Simulation summary

compound & space group & case & theory & computed direct band gap [eV] & experiment \\
\hline
Cl$_{6}$K$_{2}$RbSc & R$\bar{3}$ & +1% uniaxial strain parallel to [11$\bar{2}$0] & hybrid DFT (HSE06) & 5.903 & - \\
Mg$_{2}$SeTe & I$\bar{4}$2d & 1.5 GPa & hybrid DFT (HSE06) & 3.370 & - \\
kesterite-type Cu$_{2}$GeS$_{4}$Zn & - & - & hybrid DFT (HSE06) & 1.999 & band gap 2.25 eV (single crystal, spectroscopic ellipsometry at room temperature) \\
AgAu$_{3}$Li$_{4}$Se$_{4}$ & C2/m & - & RS-DDH & 2.847 & - \\
Li3BN2 & P42/mnm & at 10 GPa & DD-RSH-CAM & 6.316 & - \\
GaIO$_{6}$Si & P312 & - & DFT (LDA) & 1.679 & - \\
BHS & P2$_{1}$/m & same cell size and shape as BSF & evGW@r²SCAN & 6.474 & - \\
CdS & P6$_{3}$mc & - & GW (G₀W₀@HSE06) & 2.401 & CdS (sphalerite, F-43m): band gap 2.42 eV (298 K) \\